DFT results

SrGd2O4 (Fd-3m) by r2SCAN meta-GGA => pressure derivative of the highest mode frequency 5.9 cm-1/GPa, Grüneisen parameter of the highest-frequency mode 1.21, minimum mode Grüneisen parameter for frequencies at or above 50 cm-1 -1.3, volumetric elastic modulus 111 GPa
Ga₂TeS₂ (I4₁md, no. 109) by r²SCAN+rVV10 => pressure derivative of the highest mode frequency 9.6 cm-1/GPa, Grüneisen parameter of the highest-frequency mode 0.80, minimum mode Grüneisen parameter for frequencies at or above 50 cm-1 -1.4, volumetric elastic modulus 33 GPa
Hf₂Ru₃Sb₂ (R3m, no. 160) by r2SCAN meta-GGA => pressure derivative of the highest mode frequency 1.9 cm-1/GPa, Grüneisen parameter of the highest-frequency mode 1.62, minimum mode Grüneisen parameter for frequencies at or above 50 cm-1 1.3, volumetric elastic modulus 188 GPa
olivine-type Ca₂SnS₄ by r²SCAN+rVV10 => pressure derivative of the highest mode frequency 7.2 cm-1/GPa, Grüneisen parameter of the highest-frequency mode 0.82, minimum mode Grüneisen parameter for frequencies at or above 50 cm-1 -2.1, volumetric elastic modulus 44 GPa
YAsSe (Pnma, no. 62) by r2SCAN meta-GGA => pressure derivative of the highest mode frequency 1.5 cm-1/GPa, Grüneisen parameter of the highest-frequency mode 0.57, minimum mode Grüneisen parameter for frequencies at or above 50 cm-1 -0.2, volumetric elastic modulus 78 GPa
Ta₂Se₃ (P2₁/m, no. 11) by r2SCAN meta-GGA => pressure derivative of the highest mode frequency 3.1 cm-1/GPa, Grüneisen parameter of the highest-frequency mode 0.71, minimum mode Grüneisen parameter for frequencies at or above 50 cm-1 0.35, volumetric elastic modulus 65 GPa
CsCl-type CoSi (Pm-3m, no. 221) by r2SCAN meta-GGA => pressure derivative of the highest mode frequency 3.3 cm-1/GPa, Grüneisen parameter of the highest-frequency mode 2.51, minimum mode Grüneisen parameter for frequencies at or above 50 cm-1 2.51, volumetric elastic modulus 222 GPa [measured: CoSi (P213): bulk modulus 207 GPa]
Sr₂Al₆O₁₁ (Pnnm, no. 58) by r2SCAN meta-GGA => pressure derivative of the highest mode frequency 6.1 cm-1/GPa, Grüneisen parameter of the highest-frequency mode 0.76, minimum mode Grüneisen parameter for frequencies at or above 50 cm-1 -0.03, volumetric elastic modulus 121 GPa
Sc₃P (Pnma, no. 62) by r2SCAN meta-GGA => pressure derivative of the highest mode frequency 5.5 cm-1/GPa, Grüneisen parameter of the highest-frequency mode 1.27, minimum mode Grüneisen parameter for frequencies at or above 50 cm-1 -0.6, volumetric elastic modulus 76 GPa
ζ-Fe2N-type V₂C by r2SCAN meta-GGA => pressure derivative of the highest mode frequency 3.7 cm-1/GPa, Grüneisen parameter of the highest-frequency mode 1.31, minimum mode Grüneisen parameter for frequencies at or above 50 cm-1 0.53, volumetric elastic modulus 259 GPa
BaAl4Sb2O12 (I4/m) by r2SCAN meta-GGA => pressure derivative of the highest mode frequency 6.3 cm-1/GPa, Grüneisen parameter of the highest-frequency mode 1.24, minimum mode Grüneisen parameter for frequencies at or above 50 cm-1 -0.41, volumetric elastic modulus 162 GPa
ErRhSi (Pnma, no. 62) by r2SCAN meta-GGA => pressure derivative of the highest mode frequency 3.5 cm-1/GPa, Grüneisen parameter of the highest-frequency mode 1.43, minimum mode Grüneisen parameter for frequencies at or above 50 cm-1 0.8, volumetric elastic modulus 140 GPa
LaPt (Cmcm, no. 63) by r2SCAN meta-GGA => pressure derivative of the highest mode frequency 2.5 cm-1/GPa, Grüneisen parameter of the highest-frequency mode 1.70, minimum mode Grüneisen parameter for frequencies at or above 50 cm-1 0.8, volumetric elastic modulus 89 GPa
florenskyite (TiFeP) by r2SCAN meta-GGA => pressure derivative of the highest mode frequency 3.9 cm-1/GPa, Grüneisen parameter of the highest-frequency mode 1.59, minimum mode Grüneisen parameter for frequencies at or above 50 cm-1 0.95, volumetric elastic modulus 166 GPa
BaSr₅Te₆ (C2/m, no. 12) by r²SCAN+rVV10 => pressure derivative of the highest mode frequency 4.8 cm-1/GPa, Grüneisen parameter of the highest-frequency mode 1.20, minimum mode Grüneisen parameter for frequencies at or above 50 cm-1 -0.3, volumetric elastic modulus 36 GPa
spinel CoCr2O4 (Fd-3m) by r²SCAN+U => pressure derivative of the highest mode frequency 4.4 cm-1/GPa, Grüneisen parameter of the highest-frequency mode 1.28, minimum mode Grüneisen parameter for frequencies at or above 50 cm-1 -0.31, volumetric elastic modulus 199 GPa [measured: bulk modulus 209 GPa (powder, synchrotron XRD in diamond anvil cell)]
EuTl2 (P63/mmc) by r2SCAN meta-GGA => pressure derivative of the highest mode frequency 5.3 cm-1/GPa, Grüneisen parameter of the highest-frequency mode 1.70, minimum mode Grüneisen parameter for frequencies at or above 50 cm-1 0.4, volumetric elastic modulus 35 GPa
Ba₃LaS₄ (P2/c, no. 13) by r²SCAN+rVV10 => pressure derivative of the highest mode frequency 5.4 cm-1/GPa, Grüneisen parameter of the highest-frequency mode 1.23, minimum mode Grüneisen parameter for frequencies at or above 50 cm-1 0.1, volumetric elastic modulus 55 GPa
Pb(OH)Cl (C2/m, no. 12) by r²SCAN+rVV10 => pressure derivative of the highest mode frequency 4.3 cm-1/GPa, Grüneisen parameter of the highest-frequency mode 0.04, minimum mode Grüneisen parameter for frequencies at or above 50 cm-1 -0.56, volumetric elastic modulus 37 GPa
Ga₄GeSb₂Se (I-42m, no. 121) by r²SCAN+rVV10 => pressure derivative of the highest mode frequency 5.0 cm-1/GPa, Grüneisen parameter of the highest-frequency mode 1.07, minimum mode Grüneisen parameter for frequencies at or above 50 cm-1 -1.4, volumetric elastic modulus 58 GPa
CrRhAs (P-62m, no. 189) by r2SCAN meta-GGA => pressure derivative of the highest mode frequency 3.3 cm-1/GPa, Grüneisen parameter of the highest-frequency mode 2.04, minimum mode Grüneisen parameter for frequencies at or above 50 cm-1 1.1, volumetric elastic modulus 159 GPa
Ti₅Si₃ (I4/mcm, no. 140) by r2SCAN meta-GGA => pressure derivative of the highest mode frequency 3.7 cm-1/GPa, Grüneisen parameter of the highest-frequency mode 1.13, minimum mode Grüneisen parameter for frequencies at or above 50 cm-1 0.6, volumetric elastic modulus 139 GPa [measured: Ti5Si3 (P63/mcm): bulk modulus 140 GPa (single crystal, Hill average of elastic constants measured by resonance)]
Ti₃InO (Cmcm, no. 63) by r2SCAN meta-GGA => pressure derivative of the highest mode frequency 4.9 cm-1/GPa, Grüneisen parameter of the highest-frequency mode 1.24, minimum mode Grüneisen parameter for frequencies at or above 50 cm-1 0.9, volumetric elastic modulus 140 GPa
SrNb2O6 (P21/c) by r2SCAN meta-GGA => pressure derivative of the highest mode frequency 2.6 cm-1/GPa, Grüneisen parameter of the highest-frequency mode 0.34, minimum mode Grüneisen parameter for frequencies at or above 50 cm-1 -2.3, volumetric elastic modulus 118 GPa